Calculated properties

## CdHg3S2Se2 [P3m1]
HSE06 results
calculated energy band gap: 0.24 eV

## Pt [Fm-3m]
PBE results
near-Fermi-level density of states (DOS, window half-width ≈ 0.2 eV): 1.792 states/eV per atom
average band velocity magnitude at EF: 4.323 10⁵ m/s

## GdMn2AlAs [I4mm, No. 107]
SevenNet-0 (machine-learned potential) results
Voigt–Reuss–Hill shear modulus: 24.32 GPa
E_Hill: 66.82 GPa
elastic tensor component C11: 104.1 GPa
elastic tensor component C12: 97.09 GPa
elastic tensor component C13: 65.49 GPa
elastic tensor component C33: 130.8 GPa

## W4S5Se3 [Pm, No. 6], 25% unlike-species pairs, Pm ordering
PET-OMAD-S+D3(BJ) (machine-learned potential) results
E_form: -0.85 eV per atom

## KInBr2 [P-3m1, No. 164]
PET-OMAD-S (machine-learned potential) results
K0: 18 GPa

## IrPdNi2Si2Ge2 [Pm, No. 6]
PBEsol results
E_form: -0.51 eV per atom

## 4H-SiC [P63mc]
TPSS results
remark: doubtful: it includes the strain energy of another functional's geometry
energy relative to the R3m phase: -0.76 meV atom⁻¹

## Zr3TiSe8 [Pmm2, No. 25]
MACE-MPA-0 (machine-learned potential) results
remark: doubtful: it relaxed to a cell whose proportions differ from the given one's by over 8%; without LO-TO splitting
maximum zone-center phonon frequency (no LO-TO splitting): 269 cm⁻¹

## ZnO [F-43m]
SCAN results
K0: 159 GPa
lab value: ZnO (zincite, P63mc): bulk modulus 143.5 GPa (single crystal, 298 K, adiabatic)

## CoNi2Ge6 [Immm, No. 71], lattice fixed to that of CoNi2Si6
PBEsol results
near-Fermi-level density of states (DOS, window half-width ≈ 0.2 eV): 0.239 states/eV per atom

## YInN2 [R-3m, No. 166]
WC results
mh* (harmonic average over directions): 0.610 m_0

## W3MoSe8 [P-6m2, No. 187], +3% uniaxial deformation along [11-20]
LDA results
calculated energy band gap: 0.85 eV

## LaCo2Ga [Pnma, No. 62]
PBE results
largest atomic spin magnetic moment: 0.000 Bohr magnetons

## Co2Au3In3 [P3m1], -3% uniaxial strain along [0001]
rVV10 results
unit cell dimension a: 3.983 Å
c-axis length: 12.56 Å
crystal density: 10.14 g/cm^3
mean NN distance: 2.652 Å
min. Au–1NN distance: 2.454 Å
longest center-to-vertex distance in the Au coordination polyhedron: 2.887 Å

## Si5GeN8 [Pm, No. 6], ε_biax = +1.5% in the (001) plane
r2SCAN results
unit cell dimension a: 7.774 Å
unit-cell parameter b: 2.978 Å
c-axis length: 7.652 Å
crystal density: 3.536 g/cm^3
mean NN distance: 1.742 Å
min. Ge–1NN distance: 1.806 Å

## CoAl [R-3m]
PBE results
magnetization M: 0.32 μB/atom

## Mo2SSe3 [P-3m1, No. 164]
r2SCAN+D3(BJ) results
mh* (harmonic average over directions): 0.998 m_0

## GeSiO4 [P63mc]
SCAN results
calculated min. direct gap: 4.754 eV

## Ag2Cu2PI [P4mm, No. 99]
r2SCAN results
near-Fermi-level density of states (DOS, window half-width ≈ 0.2 eV): 0.125 states/eV per atom

## FeNiO2 [Imma, No. 74]
PBE results
near-Fermi-level density of states (DOS, window half-width ≈ 0.4 eV): 0.786 states/eV per atom
spin polarization ratio near the Fermi energy: -76.80 %
largest atomic spin magnetic moment: 3.739 Bohr magnetons
energy relative to the R-3m ordering: -83.31 meV atom⁻¹

## Ti3SeS2 [Cm, No. 8], uniaxial ε_[100] = +1.6%, ε⊥ = 0
CHGNet 0.3.0 (machine-learned potential) results
strain energy Es: 1.909 meV atom⁻¹
uniaxial stress (+ tensile, − compressive): 2.517 GPa

## ScCo3B2 [P6/mmm], -0.75% biaxial strain in the (11-20) plane
PBE results
unit cell dimension a: 4.877 Å
c-axis length: 2.935 Å
crystal density: 6.642 g/cm^3
mean NN distance: 2.163 Å
min. Co–1NN distance: 2.033 Å
longest center-to-vertex distance in the Co coordination polyhedron: 2.039 Å
lab value: unstrained ScCo3B2 (P6/mmm): a = 4.864, c = 2.997 Å (diffraction)

## L10 VIr, ε_biax = +0.75% in the (001) plane
PBEsol results
perpendicular strain ε⊥ along the (001) normal: -0.766 %

## AlB2PAs2 [P3m1, No. 156]
PBEsol results
effective mass of electrons: 0.35 m_0